First-principles data

Q: What does r²SCAN give for HfSc2N3 (Immm, orthorhombic)?
A: The formation energy is -2.18 eV/atom.

Q: What does r2SCAN+U give for BaCrTeO6 (C2)?
A: The formation energy is -2.08 eV/atom.

Q: What does r2SCAN+rVV10 give for Sn5Ga2La4 (P2/m, monoclinic)?
A: The formation energy is -0.84 eV/atom.

Task: estimate the r²SCAN result for calcium peroxide (CaO2) (Pa-3, cubic).
Answer: magnetic moment 0.00 μB/atom

Task: estimate the Boltzmann equation in r2SCAN+rVV10, with Te's mass set to 65 result for ordered ZnTe0.25S0.75 (R3m, rhombohedral) (temperature: 300, grain: 20, mass of: Te, mass: 65.0).
Answer: mean lattice thermal conductivity in grains of 20 nm at 300 K by the Boltzmann equation in r2SCAN, with one element's mass changed 2.88 W/(m K)

Task: estimate the r2SCAN+rVV10 result for FeIn2S4 (P-3m1).
Answer: formation energy -0.64 eV/atom

Q: What does phonons alone in r2SCAN, at 300 K give for Pr2C2H (C2/c)?
A: The mean free path of electrons at 300 K in r2SCAN, with any correction for spin-orbit coupling is 5.7 nm and the phonon-limited resistivity at 300 K in r2SCAN, with any correction for spin-orbit coupling is 72.47 μΩ cm.

Task: estimate the r2SCAN+U result for MoAl2O6 (P42/mnm, tetragonal).
Answer: density 4.73 g/cm³ and energy above competing phases 51 meV/atom

Task: estimate the G₀W₀@r2SCAN result for MgCaLiSiN3 (C2/m, monoclinic).
Answer: calculated excess of the least direct gap over the band gap by G0W0, before the exciton 0.50 eV

Task: estimate the r2SCAN+rVV10 with independent particles and HSE06's gap, where absorption reaches 1 per μm result for MgGeAs2 (I-42d).
Answer: photon energy at which absorption reaches 1 per μm 1.78 eV

Task: estimate the LDA result for RhCaSr2 (Cmcm, orthorhombic).
Answer: formation energy -0.23 eV/atom

Task: estimate the BSE on r2SCAN result for TaAlSrO5 (C2/c, monoclinic).
Answer: linear dichroism of the O K edge 1.52 Mb and depth of the O K edge's first peak under the conduction band by the Bethe-Salpeter equation 1.8 eV

Q: What does DEVSIM, from AMSET on HSE06's bands give for HgGeS (P21/m, monoclinic) (remark: with a gap too narrow to bar tunnelling)?
A: The on-current of the n-type transistor is 1020 μA/μm.

Q: What does r2SCAN+U give for Ca2CuAs2O8 (C2/m, monoclinic)?
A: The largest atomic moment is 0.71 μB, the magnetisation is 0.00 T and the lead of parallel spins over the best other order is -10 meV per magnetic atom.

Task: estimate the r²SCAN result for Pm3Er (P63/mmc).
Answer: volume 34.4 Å³/atom

Task: estimate the r²SCAN result for ZrSi2-type hafnium digermanide.
Answer: density 10.07 g/cm³, energy above competing phases -20 meV/atom, cohesive energy 5.19 eV/atom and states at Fermi level 0.26 per eV per atom

Q: What does HSE06 give for lanthanum oxyorthosilicate (La2SiO5) (C2/c, monoclinic)?
A: The calculated band gap is 6.37 eV.
Experiment gives La2SiO5 (P21/c) an optical gap of 4.94 eV (undoped, indirect Tauc plot, diffuse reflectance).

Task: estimate the r2SCAN+rVV10 result for HgCd4S5 (R3m).
Answer: shear modulus 15 GPa and Young's modulus 43 GPa

Q: What does r2SCAN's bands fitted to HSE06's (with spin-orbit coupling) give for Ga4GeSb2Te (I-42m)?
A: The band gap of the bands used, in HSE06 with spin-orbit coupling is 0.74 eV.

Task: estimate the r2SCAN+D4 result for silicon monosulfide (SiS) (Pnma, orthorhombic).
Answer: magnetic moment 0.00 μB/atom

Task: estimate the r²SCAN result for InHf3N (Cmcm, orthorhombic).
Answer: width of the hyperbolic range of photon energy 0.00 eV, chroma C* 4, lightness L* 75.8, redness a* -1, yellowness b* 4 and least plasma energy over polarisations 2.33 eV

Task: estimate the GGA-PBEsol result for D03 NbTi3.
Answer: formation energy 0.08 eV/atom

Task: estimate the G0W0 with spin-orbit coupling result for Sb3AsS6 (Pmc21).
Answer: calculated band gap 1.48 eV

Task: estimate the r2SCAN+rVV10 result for the (111) surface of LaAsTe (Pnma).
Answer: ionization potential 4.19 eV

Task: estimate the r²SCAN result for ordered CoGa0.5Al0.5 (P4/mmm, tetragonal).
Answer: density 7.75 g/cm³, energy above competing phases -1 meV/atom, cohesive energy 4.34 eV/atom and states at Fermi level 0.29 per eV per atom

Task: estimate the r2SCAN+rVV10 result for ZrCoGe2 (P4/nmm).
Answer: plasma frequency along a 4.33 eV, plasma frequency along b 4.33 eV, plasma frequency along c 3.14 eV and highest plasma frequency of any direction 4.33 eV

Q: What does HSE06 give for ZnCa2Se2S (Cmc21, orthorhombic)?
A: The calculated band gap is 3.28 eV.

Task: estimate the r2SCAN with independent particles and HSE06's gap, at 589 nm result for ReLa2O5 (I4/m, tetragonal) (gap: HSE06, wavelength: 589, thickness: 500).
Answer: refractive index at 589 nm, if that lies below the direct gap 2.40 and birefringence at 589 nm, if that lies below the direct gap 0.190

Q: What does r2SCAN+rVV10 give for SnLi (Fd-3m, cubic)?
A: The volume is 22.8 Å³/atom.
In experiments on SnLi (P2/m), the volume is 20.53 Å³/atom (diffraction).

Q: What does r2SCAN+rVV10 give for BeCdS2 (I-42d, tetragonal)?
A: The bulk modulus is 79 GPa.

Q: What does strained cells' stresses (r2SCAN) give for inverse spinel magnesium indium oxide (Imma, orthorhombic)?
A: The longitudinal modulus, as AMSET was given it is 236 GPa.

Q: What does r²SCAN give for Y3Te2(001) (Pnma, orthorhombic)?
A: The surface energy is 0.76 J/m2.